Crystal  Space group  Case  Functional  Remark  Result  experiment
LaCuS$_2$ (lanthanum copper sulfide)  P3m1  applied [0001]–[1$\bar{1}$00] shear of +2.25%  MACE-MPA-0 (machine-learned potential)  -  lowest q = 0 optical phonon frequency ν$_{opt}$ (minus sign if imaginary) 54.29 cm^-1  -
CuAgHgGeS3Te  P1  -  HSE  -  volume 23.6 Å3/atom  -
TiTaAlN (titanium tantalum aluminum nitride)  P$\bar{6}$m2  -  MS2  -  volume 13.4 Å3/atom  -
TiAs  P-6m2  -3% biaxial strain in the (0001) plane  DFT-LDA  -  theoretical VBM–CBM gap 0.00 eV  unstrained TiAs (P63/mmc): band gap 0 eV (metallic, no gap)
ordered Hg$_{0.6}$Zn$_{0.4}$S$_{0.8}$Te$_{0.2}$  R3m  -  PET-MAD-S 1.6 (machine-learned potential)  -  volume 25.2 Å3/atom  -
ordered Cd$_{0.2}$Mg$_{0.6}$Zn$_{0.2}$S$_{0.4}$Te$_{0.6}$  Cm  -  r²SCAN  -  volumetric mass density 4.083 g/cm3; average nearest-neighbor distance ⟨d$_{NN}$⟩ 2.529 Å; a 14.37 Å; cell length b 4.313 Å; lattice parameter c 10.58 Å; ∠(a, c) of the conventional cell 120.1 degrees  -
CdI2-type MnO$_2$  -  -  BEEF-vdW  -  lowest q = 0 optical phonon frequency ν$_{opt}$ (minus sign if imaginary) 399.6 cm^-1  -
intermetallic YAuIn  P$\bar{6}$2m  cell parameters taken from YPdIn  r²SCAN  -  average nearest-neighbor distance ⟨d$_{NN}$⟩ 2.886 Å; average distance from the Au site to its first coordination shell 2.928 Å  -
Na3Sr2CaAsSb2  Amm2  -  GGA-PBEsol  doubtful  total (electronic + ionic) dielectric constant 17.9  -
Pd3In  Pm-3m  -  DFT-LDA  -  volume 15.2 Å3/atom  -
CdIn$_2$SnO$_6$ (cadmium indium tin oxide)  R3  ε_[1$\bar{1}$00] = -1.5%, uniaxial  RS-DDH  -  theoretical VBM–CBM gap 3.08 eV  -
WTiS$_2$Te$_2$  P$\bar{6}$m2  ε_[11$\bar{2}$0] = -2%, uniaxial  r2SCAN+rVV10  -  mean lateral strain ε$_{lat}$ 0.508 %  -